orthorhombic ordered W₀.₂₅Mo₀.₇₅S₂ (Pmm2) was studied in PBE (remark: doubtful: it includes the strain energy of another functional's geometry), where its heat of formation equals -0.86 eV atom⁻¹.

Within SevenNet-l3i5 (machine-learned potential), rhombohedral HfCrCN (R3m) (remark: not the ground state) is found to have a stiffness matrix element C44 of 70.87 GPa, a Poisson's ratio (Voigt–Reuss–Hill average) of 0.382, a speed of sound (longitudinal, polycrystalline) of 5.588 km s⁻¹, a polycrystalline shear wave velocity of 2.441 km s⁻¹ and a Debye characteristic temperature from elastic data of 374.3 K.

Within PET-MAD-S 1.6 (machine-learned potential), TaSi4C5 (R3m) is found to have a stiffness matrix element C44 of 106.7 GPa, a Poisson's ratio (Voigt–Reuss–Hill average) of 0.220, a speed of sound (longitudinal, polycrystalline) of 8.648 km s⁻¹, a polycrystalline shear wave velocity of 5.184 km s⁻¹ and a Debye characteristic temperature from elastic data of 765.5 K.

Within MACE-MPA-0 (machine-learned potential), trigonal WSiGe (P3₂12) (-0.75% [0001] uniaxial strain) is found to have a softest optical mode frequency at q = 0 (negative if unstable) of 105.0 cm-1.

Within r2SCAN, monoclinic magnesium metasilicate (Cm) is found to have an electron effective mass m* of 0.45 m0.

Within PET-OMAD-S (machine-learned potential), a free-standing 2D crystal of ordered GaSe₀.₅S₀.₅ (both in-plane lattice constants changed by +4.5%) (remark: without LO-TO splitting) is found to have a maximum zone-center phonon frequency (no LO-TO splitting) of 306 cm-1.

Within PBE, hexagonal VRbCl₃ (P6₃/mmc) is found to have a softest optical mode frequency at q = 0 (negative if unstable) of 19.48 cm-1.

Ba4Zn2AsPBi2 (Cm) (-1.5% biaxial strain in the (001) plane) was studied in PBE, where its strain energy equals 3.399 meV per atom and its direction-averaged in-plane stress σip (positive for tension) equals -0.937 GPa.

trigonal PbSiGe₂ (P3m1) (under 1.5 GPa pressure) was studied in PBE, where its volume equals 26.3 A^3/atom.

Within rev-vdW-DF2, Ti2S3Se (P3m1) is found to have a volume of 19.9 A^3/atom.

Within PBE, rhombohedral ordered Ta₀.₆Nb₀.₄C (R-3m) (biaxially strained by -0.5% in the (0001) plane) is found to have an average DOS within approximately ±0.2 eV of the Fermi level of 0.341 states/eV per atom, a strain energy of 1.046 meV per atom and a direction-averaged in-plane stress σip (positive for tension) of -3.158 GPa.

orthorhombic SnTiSr₂O₆ (Pmm2) (under 2.5 GPa pressure) was studied in PW91, where its calculated smallest valence-to-conduction band gap at the same k-point equals 2.805 eV.

In experiments on ZrRuP (P-62m), a = 6.459, c = 3.778 Å (Fe2P type, 298 K). Within PBEsol, hexagonal zirconium ruthenium phosphide is found to have a volumetric mass density of 8.281 g/cm^3, an average distance from each atom to its closest neighbor of 2.528 Å, a cell length a of 6.409 Å, a lattice parameter c of 3.776 Å and a mean Zr-site bond distance (CN = 11) of 2.835 Å.

orthorhombic Sc₂Ag₂TeSe₃ (Fmm2) was studied in PBEsol (remark: without LO-TO splitting), where its maximum zone-center phonon frequency (no LO-TO splitting) equals 273 cm-1.

Experimentally, Cu (Fm-3m) has a volume of 11.58 Å³/atom (diffraction). Cu (Fm-3m) was studied in optB88-vdW, where its volume equals 11.8 A^3/atom.

Within PBE+D3(BJ), trigonal GeSSe (P3m1) is found to have a volume of 20.8 A^3/atom.

cubic Hg₃Au (Pm-3n) was studied in PBE (remark: doubtful), where its average DOS within approximately ±0.2 eV of the Fermi level equals 0.342 states/eV per atom.

Within r2SCANh, triclinic MnCuO₂ (P-1) is found to have a magnetic moment per atom of 0.00 μ_B/atom.

trigonal Mg₃CdS₃Se (P3m1) was studied in PET-MAD-S 1.6+D3(BJ) (machine-learned potential), where its stiffness matrix element C44 equals 16.62 GPa, its Poisson's ratio (Voigt–Reuss–Hill average) equals 0.354, its speed of sound (longitudinal, polycrystalline) equals 5.119 km s⁻¹, its polycrystalline shear wave velocity equals 2.435 km s⁻¹ and its Debye characteristic temperature from elastic data equals 283.5 K.

monoclinic PtNbS₄ (P2/m) (under 6 GPa pressure) was studied in TPSS, where its average DOS within approximately ±0.2 eV of the Fermi level equals 0.623 states/eV per atom.

rhombohedral Rh₂W₂C (R-3m) was studied in PET-OMAD-S (machine-learned potential), where its volume equals 12.8 A^3/atom.

As measured, CrSb2 (Pnnm) has a volume of 22.59 Å³/atom (diffraction). CrSb2 (Pnnm) was studied in PBEsol, where its volume equals 21.4 A^3/atom.

PtNi5 (Pmmm) (-1% uniaxial strain along [001]) was studied in PBE, where its cell length a equals 2.601 Å, its cell parameter along the b axis equals 3.559 Å, its lattice parameter c equals 7.625 Å, its volumetric mass density equals 11.49 g/cm^3, its average distance from each atom to its closest neighbor equals 2.457 Å and its shortest Pt nearest-neighbour distance equals 2.599 Å.

trigonal ordered Cd₀.₅Hg₀.₅S (P3m1) (+1% [11-20] uniaxial strain) was studied in LDA, where its volume equals 24.4 A^3/atom.

Within HSE06@PBE, a free-standing 2D crystal of ordered W₀.₂₅Mo₀.₇₅O₃ (both in-plane lattice constants changed by -1%) is found to have a calculated smallest valence-to-conduction band gap at the same k-point of 3.922 eV.

orthorhombic Si₂GeO₆ (C222) (biaxially strained by +2.4% in the (100) plane) was studied in GLLB-SC (remark: doubtful), where its reciprocal of the direction-averaged inverse hole effective mass equals 2.923 m0.

In the lab, AlN (wurtzite, P63mc) shows a bulk modulus of 207.9 GPa. Within PET-MAD-S 1.6 (machine-learned potential), zinc-blende aluminum nitride is found to have a bulk modulus B of 192 GPa.

Within r2SCAN, tetragonal ScLaMgO₄ (I4mm) is found to have a calculated band-gap energy of 3.23 eV.

In the lab, Co (cubic close-packed (fcc), nanocrystalline, Fm-3m) shows an ordered moment of 1.8 μB (film, 21.6 nm, for Co, 300 K, SQUID magnetometry). fcc cobalt was studied in PW91, where its average DOS within approximately ±0.2 eV of the Fermi level equals 1.174 states/eV per atom, its Fermi-surface average of vF equals 3.739 10⁵ m/s, its electron spin polarization in an energy window around EF equals -73.83 % and its largest single-site spin moment (m_max) equals 1.726 μ_B.

Within PBE, L12 MnNi₃ is found to have a bulk modulus B of 175 GPa.

Within revPBE, cubic TiScLa₂O₆ (Fm-3m) is found to have an average DOS within approximately ±0.2 eV of the Fermi level of 0.469 states/eV per atom.

In experiments on unstrained OsSi (P213), the band gap is 0.34 eV (direct). B20 osmium monosilicide (+2% equibiaxial strain in (111), other strain components zero) was studied in PBEsol, where its calculated band-gap energy equals 0.45 eV.